UCd2O5 (C2/c, #15), +3% biaxial strain parallel to (001), zero out-of-plane strain; HISS+SOC; computed direct gap E_g,dir: 4.506 eV
Al2W2O7 (C2/m, #12), at 5 gigapascals; DFT-HSE06 (remark: doubtful: it relaxed to a cell whose proportions differ from the given one's by over 8%); computed direct gap E_g,dir: 0.518 eV
C12H12N2Te2 (P-1, #2); rVV10; computed direct gap E_g,dir: 1.123 eV
In4B2P5As (P3m1); PBEsol0 (remark: doubtful: the k-mesh, or the interpolation on it, may be too coarse); computed direct gap E_g,dir: 0.550 eV
Au2HgSiSSe3 (Cm, #8); DFT-PBEsol; computed direct gap E_g,dir: 0.446 eV
C14H14N4O4 (P-1, #2), at 0.5 gigapascals; HSE06+D3; computed direct gap E_g,dir: 3.176 eV
Mg2Be3Se4Te (Imm2, #44); DFT-r2SCAN; computed direct gap E_g,dir: 2.265 eV
TaCl3Br (C2/m, #12); optB88-vdW; computed direct gap E_g,dir: 1.130 eV
BiAlF6 (R-3, #148); DD-r2SCANH; computed direct gap E_g,dir: 9.399 eV; median of the optical transition energies: 13.91 eV
CsPdO6Br (P312, #149), +2.25% (11-20) biaxial strain; DFT-HSE06; computed direct gap E_g,dir: 3.180 eV; E(ε) − E(0): 4.847 meV atom⁻¹; direction-averaged in-plane stress σ_ip (positive for tension): 2.301 GPa
GaAl3BP5 (R3m); GW (G₀W₀@PBEsol); computed direct gap E_g,dir: 1.781 eV
Ba3HfMn2O9 (P-3m1, #164), +3% shear deformation between [0001] and [11-20]; DFT-HSE06; computed direct gap E_g,dir: 2.654 eV; highest spin magnetic moment among all atomic sites: 2.936 μB
SnPtS2Te2 (Imm2, #44), ε_[010] = +1%, uniaxial; DFT-HSE06 (remark: doubtful); computed direct gap E_g,dir: 0.260 eV
hexagonal perovskite BaNiO3, +1% (0001) biaxial strain; M06-SX; computed direct gap E_g,dir: 3.811 eV
SnCd3SeTe3 (R3m, #160); DFT-PBEsol; computed direct gap E_g,dir: 1.004 eV
Rb2Li2SeTe (P4mm, #99); vdW-DF3-opt1; computed direct gap E_g,dir: 2.309 eV
Ba2SrI6 (P-62m, #189), uniaxial strain ∥ [11-20]: +1.6%, transverse dimensions constant; DFT-HSE06; computed direct gap E_g,dir: 3.797 eV; E(ε) − E(0): 1.068 meV atom⁻¹; uniaxial normal stress (compression negative): 0.541 GPa
Hf2Pt2S3Se5 (P3m1, #156); DFT (LDA); computed direct gap E_g,dir: 0.885 eV
ScO2 (C2/m, #12); HSE12; computed direct gap E_g,dir: 5.976 eV
MoS3 (P63); DFT-HSE06; computed direct gap E_g,dir: 1.141 eV
C4H3N3 (Pc, #7); DD-RSH-CAM; computed direct gap E_g,dir: 7.607 eV
CaSbAsO6 (P-31m, #162); DFT-HSE06; computed direct gap E_g,dir: 4.845 eV
InGa6As7 (R3m, #160), -0.8% (0001) biaxial strain; GW (G₀W₀@r2SCAN); computed direct gap E_g,dir: 1.162 eV
CsSn2Br5 (I4/mcm, #140), uniaxial strain ∥ [110]: +3%, transverse dimensions constant; DFT-PBEsol; computed direct gap E_g,dir: 2.513 eV [lab value: unstrained CsSn2Br5 (I4/mcm): optical gap 3.3 eV (powder, diffuse reflectance)]